Calculated properties

We ran LDA on Zr3Au2In (No. 123) and found that its average volume per atom is 19.2 Å3/atom.

When fluorite-type MgH2 is calculated with r2SCAN+D3(BJ), the average volume per atom is 8.6 Å3/atom. Measurements on MgH2 (P42/mnm) find a volume of 10.27 Å³/atom (diffraction).

When Ba2MgAgAl4 (No. 12) is calculated with PBEsol, the average volume per atom is 27.4 Å3/atom.

When Ag9Pt (No. 47) is calculated with r2SCAN, the average volume per atom is 17.0 Å3/atom.

When Cd3SSeTe (Imm2) is calculated with PBEsol, the average volume per atom is 28.9 Å3/atom.

When K2CuAuC4 (No. 123) is calculated with PBEsol, the average volume per atom is 22.3 Å3/atom.

When NaLaIn2I6 (R3) is calculated with PBEsol, the average volume per atom is 43.1 Å3/atom.

When rock-salt GaTe (at p = 4 GPa) is calculated with MACE-MPA-0 (machine-learned potential), the average volume per atom is 24.3 Å3/atom. Experimentally, GaTe (C2/m) at ambient pressure has a volume of 29.94 Å³/atom (diffraction).